{"formula": "SrYB4", "sg": "P6/mmm", "xc": "r²SCAN", "atomic volume [Å^3/atom]": 13.1}
{"formula": "ZrFeSi", "sg": "Pnma", "case": "ISPIN = 1", "xc": "r²SCAN", "heat of formation [eV per atom]": -0.63}
{"formula": "Zn2Si2O3(PO4)2", "sg": "P1", "xc": "r²SCAN", "formation energy ΔE_cp relative to the most competing phases [meV per atom]": 32}
{"formula": "In2TaBrF6", "sg": "P-3", "xc": "derived from G0W0 from r2SCAN", "calculated E_g (G0W0) [eV]": 4.08}
{"formula": "Ca2Pd3Zn", "sg": "R-3m", "xc": "GGA-PBEsol", "calculated band gap [eV]": 0.00}
{"formula": "K2FeGaTe4", "sg": "I-42m", "xc": "r2SCAN+rVV10, averaged at 300 K", "average hole effective mass [m₀]": 2.08}
{"formula": "Ba3Pd2Bi2S", "sg": "R-3m", "xc": "r²SCAN", "total magnetic moment per atom [μ_B/atom]": 0.00}
{"formula": "ScGe2AsI2", "sg": "P3m1", "xc": "r2SCAN+rVV10", "atomic volume [Å^3/atom]": 29.5}
{"formula": "orthorhombic CsPbCl3", "sg": "Pnma", "xc": "r²SCAN", "mass density [g/cm³]": 4.17, "formation energy ΔE_cp relative to the most competing phases [meV per atom]": -5, "cohesive energy per atom [eV per atom]": 3.26, "measured": "density = 4.24 g/cm³ (orthorhombic, 298 K)"}
{"formula": "Na4Ti3OsO12", "sg": "Pc", "xc": "HSE", "E_g^HSE06 [eV]": 1.50}
{"formula": "AlB2", "sg": "P6/mmm", "xc": "r²SCAN", "atomic volume [Å^3/atom]": 8.5}
{"formula": "Cs2GeF6", "sg": "Fm-3m", "xc": "r²SCAN", "atomic volume [Å^3/atom]": 20.1, "measured": "volume = 20.18 Å³/atom (diffraction)"}